DFT results

Pt4Mg3Al [I4/mmm]
functional: SevenNet-0 (machine-learned potential)
cell volume per atom: 15.6 A^3/atom

C8H6F3NO [P-1], at 4.5 GPa
functional: B3PW91
calculated energy gap: 4.45 eV

Sn4GeTe5 [I4], +2% biaxial strain in the (001) plane
functional: GGA-PBEsol
calculated energy gap: 0.28 eV

delafossite CuFeO2 [R-3m]
functional: r²SCAN
unit-cell parameter a: 3.018 Å
c lattice constant: 17.24 Å
theoretical density: 5.543 g/cc
average nearest-neighbor distance ⟨dNN⟩: 1.878 Å
experiment: a = 3.028, c = 17.094 Å (CsCl2I type), density = 5.41 g/cm³ (delafossite, natural mineral)

AgAuIn8 [C222]
functional: MACE-MPA-0 (machine-learned potential)
E_form: -0.06 eV/atom

LaCoPtSi2 [P4/nmm], non-spin-polarized
functional: r²SCAN
electronic DOS in a window of about ±0.2 eV centered on the Fermi energy: 0.605 states/eV per atom
energy relative to the ferromagnetically initialized state: 98.79 meV per Co atom

Ga2Al2PAs3 [P3m1], -1% uniaxial strain along [0001]
functional: r²SCAN
remark: doubtful
electron effective mass: 0.16 m_e

In4SbTe3S [Cm]
functional: r²SCAN
theoretical density: 6.252 g/cc
average nearest-neighbor distance ⟨dNN⟩: 2.818 Å
unit-cell parameter a: 13.99 Å
lattice parameter b: 4.174 Å
c lattice constant: 10.33 Å
β angle of the conventional unit cell: 118.7 °

C6H14CuN4O12 [P-1]
functional: vdW-DF-C09
largest local magnetic moment (spin contribution): 0.608 μB

Ta4NbGa3 [I4/mmm]
functional: r²SCAN
E_form: -0.18 eV/atom

BaPd2Cd [Pmmn]
functional: SevenNet-l3i5 (machine-learned potential)
lowest zone-center optical phonon frequency (negative if imaginary): 41.25 cm-1

Sr2NiTeO6 [I4/m]
functional: r2SCAN+rVV10
remark: not the ground state
net magnetic moment μ: 0.20 μ_B/atom

CsRbCa2Sb2 [P4mm], fixed CsRbCa2Bi2 cell
functional: r²SCAN
calculated energy gap: 1.87 eV

Fe2CoGe [F-43m]
functional: GGA-PBEsol
unit-cell parameter a: 5.632 Å
theoretical density: 9.042 g/cc
average nearest-neighbor distance ⟨dNN⟩: 2.439 Å
smallest first-neighbour distance of cobalt: 2.439 Å
longest center-to-vertex distance in the Co coordination polyhedron: 2.439 Å
experiment: a = 5.76 Å (polycrystal, 295 K, X-ray diffraction)

V2TiWS8 [Pmm2]
functional: rVV10
net magnetic moment μ: 0.09 μ_B/atom

C38H52N2O2 [P-1]
functional: r2SCAN+D4
remark: doubtful: it includes the strain energy of another functional's geometry
E_form: -0.16 eV/atom